First-principles data

According to r2SCAN, HgV$_{2}$O$_{6}$ (mercury(II) metavanadate) in Pbca has a r2SCAN band gap without spin-orbit coupling of 2.27 eV. At the r2SCAN level, Ba$_{3}$PoSe$_{2}$ in P$\bar{3}$m1 shows a r2SCAN band gap without spin-orbit coupling of 1.74 eV. According to r2SCAN, Sr5TeSe4 in I4/m has a r2SCAN band gap without spin-orbit coupling of 2.49 eV. According to r2SCAN, AlTe in R3m has a r2SCAN band gap without spin-orbit coupling of 1.17 eV. At the r2SCAN level, Cd$_{3}$Cs$_{2}$Br$_{8}$ in C2/m shows a r2SCAN band gap without spin-orbit coupling of 3.55 eV. According to r2SCAN, C$_{11}$H$_{21}$NO$_{4}$ in P2$_{1}$ has a r2SCAN band gap without spin-orbit coupling of 5.61 eV. When AgGaSeS (alloy, I-42d) is measured, the band gap is 2.33 eV (nanostructure, UV-vis absorption edge extrapolation). At the r2SCAN level, AgGaSeS in Cc shows a r2SCAN band gap without spin-orbit coupling of 1.20 eV. According to r2SCAN, Sr2HgI4 in R-3m has a r2SCAN band gap without spin-orbit coupling of 3.66 eV. At the r2SCAN level, Zr$_{2}$TeS$_{3}$ in C2/m shows a r2SCAN band gap without spin-orbit coupling of 0.15 eV. According to r2SCAN, CsNaB$_{2}$F$_{8}$ in R$\bar{3}$ has a r2SCAN band gap without spin-orbit coupling of 8.86 eV. At the r2SCAN level, Ba$_{8}$Sb$_{4}$OF$_{2}$ in I4/mmm shows a r2SCAN band gap without spin-orbit coupling of 0.68 eV. According to r2SCAN, Mg(ClO$_{2}$)$_{2}$·6H$_{2}$O in P4$_{2}$/nmc has a r2SCAN band gap without spin-orbit coupling of 3.77 eV. At the r2SCAN level, AlHTe in P1 shows a r2SCAN band gap without spin-orbit coupling of 1.93 eV. At the r2SCAN level, Ba2SrBi2 in Cmc21 shows a r2SCAN band gap without spin-orbit coupling of 1.09 eV. At the r2SCAN level, Cs4SeF2 in Cmcm shows a r2SCAN band gap without spin-orbit coupling of 2.52 eV. In experiments on HgSb4S8 (C2/c), the band gap is 1.6 eV (295 K, p-type). At the r2SCAN level, HgSb4S8 in C2/c shows a r2SCAN band gap without spin-orbit coupling of 1.32 eV. According to r2SCAN, In$_{2}$S$_{5}$ in Cc has a r2SCAN band gap without spin-orbit coupling of 1.44 eV. According to r2SCAN, Rh$_{2}$TeSCl$_{2}$ in Cm has a r2SCAN band gap without spin-orbit coupling of 0.94 eV. According to r2SCAN, InSr$_{2}$F$_{7}$ in P2$_{1}$/c has a r2SCAN band gap without spin-orbit coupling of 6.03 eV. At the r2SCAN level, Sr2InSbS5 in Cmc21 shows a r2SCAN band gap without spin-orbit coupling of 1.54 eV. According to r2SCAN, Nb$_{2}$PS$_{10}$ in P2$_{1}$2$_{1}$2 has a r2SCAN band gap without spin-orbit coupling of 1.67 eV. According to r2SCAN, Hg2Mo5O16 in P2/c has a r2SCAN band gap without spin-orbit coupling of 2.54 eV. At the r2SCAN level, Ba$_{2}$Li$_{2}$TeO$_{6}$ in R$\bar{3}$m shows a r2SCAN band gap without spin-orbit coupling of 3.59 eV. Measurements on CaSb2O6 (P-31m) find a band gap of 3.6 eV (layered structure). According to r2SCAN, PbSb2O6-type calcium metaantimonate in P$\bar{3}$1m has a r2SCAN band gap without spin-orbit coupling of 3.66 eV.